Calculated properties

Q: What does HSE06@PBE give for orthorhombic Li2O7P2Pt (Imma)?
A: The calculated E_gap is 2.57 eV.

Q: What does GGA-PBE give for spinel copper thiochromite (relaxed from Fd-3m)?
A: The average volume per atom is 17.1 Å3/atom.
Experimentally, CuCr2S4 (Fd-3m) has a volume of 16.86 Å³/atom (diffraction).

Q: What does AM05 give for trigonal Al5As6In (P3m1) (strained +2.4% in shear between [1-100] and [11-20])?
A: The hole eff. mass (directional harmonic avg.) is 0.247 mₑ, the E_strained − E_unstrained is 1.790 meV per atom and the τ is 0.990 GPa.

Task: estimate the r²SCAN result for L10 NiFe (P4/mmm).
Answer: net magnetization 1.77 μB/atom
In experiments on Fe0.5Ni0.5 (alloy, Fm-3m), the saturation moment per atom is 1.69 μB (experimental value quoted from Swartzendruber et al.).

Task: estimate the GGA-PBEsol result for NiCu9 (P-6m2) (-1% uniaxial strain along [11-20]) (remark: doubtful).
Answer: E_strained − E_unstrained 0.902 meV per atom

Task: estimate the SevenNet-0 (machine-learned potential) result for trigonal AsInNiZn (P3m1).
Answer: shear modulus (VRH average) 13.18 GPa, Young's modulus E in the Hill approximation 37.53 GPa, C11 110.9 GPa, C12 80.22 GPa, C13 64.05 GPa and C33 105.1 GPa

Q: What does TPSS give for orthorhombic Ni2O5Sr3 (Immm)?
A: The mean density of states in a window of roughly ±0.2 eV centred on EF is 0.347 states/eV per atom, the spin polarization ratio near the Fermi energy is -49.51 % and the maximum atom-resolved spin moment is 0.375 Bohr magnetons.

Task: estimate the CHGNet 0.3.0 (machine-learned potential) result for cubic CrMgO3 (Pm-3m).
Answer: shear modulus (VRH average) 17.77 GPa, Young's modulus E in the Hill approximation 51.24 GPa, C11 152.2 GPa, C12 144.7 GPa, C44 42.95 GPa and Poisson's ratio (Voigt–Reuss–Hill average) 0.442

Q: What does MACE-MPA-0 (machine-learned potential) give for HfZrO4 (Pc) (+1% biaxial strain in the (100) plane)?
A: The E_strained − E_unstrained is 2.707 meV per atom and the mean in-plane normal stress in the tension-positive convention is 3.551 GPa.

Task: estimate the GGA-PBE result for PbSiCSn (R3m) (at 3 GPa).
Answer: lattice parameter along the a axis 3.289 Å, unit cell dimension c 51.78 Å, density 7.518 g/cc and average nearest-neighbor distance 2.375 Å

Q: What does MACE-MPA-0 (machine-learned potential) give for Li6O2ClBr (P4/mmm) (+2.4% uniaxial strain along [001])?
A: The E_strained − E_unstrained is 1.603 meV per atom and the stress along the uniaxial loading direction (positive for tension) is 1.674 GPa.

Q: What does PBE0 give for tetragonal Al3As2Sb (I-4m2) (keeping the Ga3As2Sb lattice)?
A: The calculated minimum vertical band gap is 2.603 eV.